DFT results

According to r2SCAN0, rock-salt SrO in Fm-3m has a cell volume per atom of 17 Å3/atom. Experimentally, SrO (Fm-3m) has a volume of 14.99 Å³/atom (diffraction).
At the MS2 level, cubic lutetium dihydride shows a cell volume per atom of 10 Å3/atom. In experiments on it, the volume is 10.62 Å³/atom (diffraction).
According to r2SCANh, Gd-211 (Gd211) has a cell volume per atom of 14 Å3/atom. Measurements on it find a volume of 14.16 Å³/atom (diffraction).
According to BEEF-vdW, Pb3O4 in P42/mbc has a cell volume per atom of 20 Å3/atom. Experiment gives Pb3O4 (P42/mbc) a volume of 18.20 Å³/atom (293 K, diffraction).
At the vdW-DF3-opt2 level, C14 Al$_{2}$Hf shows a cell volume per atom of 17 Å3/atom.
At the PBE+D3 level, Bi$_{2}$Rb in Fd-3m, No. 227 shows a cell volume per atom of 36 Å3/atom.
According to vdW-DF2, schafarzikite (FeSb$_{2}$O$_{4}$) has a cell volume per atom of 17 Å3/atom. Experiment gives it a volume of 15.60 Å³/atom (diffraction).
At the HSEsol level, FeB-type HfSi in Pnma shows a cell volume per atom of 17 Å3/atom. Experimentally, HfSi (Pnma) has a volume of 16.97 Å³/atom (diffraction).
At the PBE+D3 level, Ca2Ta2O7 in C2 shows a cell volume per atom of 13 Å3/atom. Measurements on Ca2Ta2O7 (Fd-3m) find a volume of 12.67 Å³/atom (diffraction).
At the r2SCAN+D4 level, B2 thallium(I) bromide shows a cell volume per atom of 32 Å3/atom. When TlBr (Pm-3m) is measured, the volume is 31.52 Å³/atom (diffraction).
At the vdW-DF2 level, α-niobium subcarbide in Pnma, No. 62 shows a cell volume per atom of 15 Å3/atom.
According to rev-vdW-DF2, NiGd in Cmcm, No. 63 has a cell volume per atom of 20 Å3/atom. Experimentally, it has a volume of 20.66 Å³/atom (diffraction).
According to r2SCAN meta-GGA, nickel(II) orthosilicate in Fd-3m, No. 227 has a cell volume per atom of 9 Å3/atom. As measured, it has a volume of 9.30 Å³/atom (296 K, diffraction).
At the optB86b-vdW level, Cr$_{5}$Ge$_{3}$ in I4/mcm, No. 140 shows a cell volume per atom of 13 Å3/atom.
At the HSE06+D3 level, Cs2Ge3S8Zn in P2_1/c (remark: it relaxed far from the starting structure) shows a cell volume per atom of 26 Å3/atom. As measured, it has a volume of 27.55 Å³/atom (293 K, diffraction).
At the optB86b-vdW level, zinc chromite in Fd-3m, No. 227 shows a cell volume per atom of 10 Å3/atom. When it is measured, the volume is 10.32 Å³/atom (298 K, diffraction).
At the r2SCAN meta-GGA level, vanadium(III) oxide chloride in Pmmn, No. 59 shows a cell volume per atom of 17 Å3/atom. In the lab, it shows a volume of 16.44 Å³/atom (diffraction).
According to DFT (PBE), Ba$_{6}$Al$_{4}$B$_{14}$O$_{33}$ in P-1, No. 2 has a cell volume per atom of 13 Å3/atom. Experiment gives it a volume of 12.44 Å³/atom (290 K, diffraction).
At the r2SCANh level, epsilon-SnCu$_{3}$ in Cmcm, No. 63 shows a cell volume per atom of 14 Å3/atom. As measured, it has a volume of 14.27 Å³/atom (293 K, diffraction).
At the BEEF-vdW level, cubic tin(II) telluride shows a cell volume per atom of 34 Å3/atom. Experiment gives it a volume of 31.45 Å³/atom (diffraction).
At the RPBE level, molybdenum diiodide in Cmce, No. 64 (remark: it relaxed far from the starting structure) shows a cell volume per atom of 47 Å3/atom. In experiments on MoI2 (Cmce), the volume is 34.64 Å³/atom (diffraction).
According to RPBE, Cd12Ge17B8O58 in P-4 has a cell volume per atom of 12 Å3/atom. As measured, it has a volume of 11.02 Å³/atom (293 K, diffraction).
According to LAK, Ag$_{2}$Gd in I4/mmm, No. 139 has a cell volume per atom of 24 Å3/atom. In the lab, Ag2Gd (I4/mmm) shows a volume of 21.84 Å³/atom (diffraction).
According to SCAN, copper in Fm-3m, No. 225 has a cell volume per atom of 11 Å3/atom. As measured, it has a volume of 11.81 Å³/atom (diffraction).